How well do first-principles methods describe C3H6BiI2NS2 (C2/c)?

Volume
- calculated, r²SCAN+rVV10: 17.77 Å³/atom
- expt.: 17.77 Å³/atom (100 K, diffraction)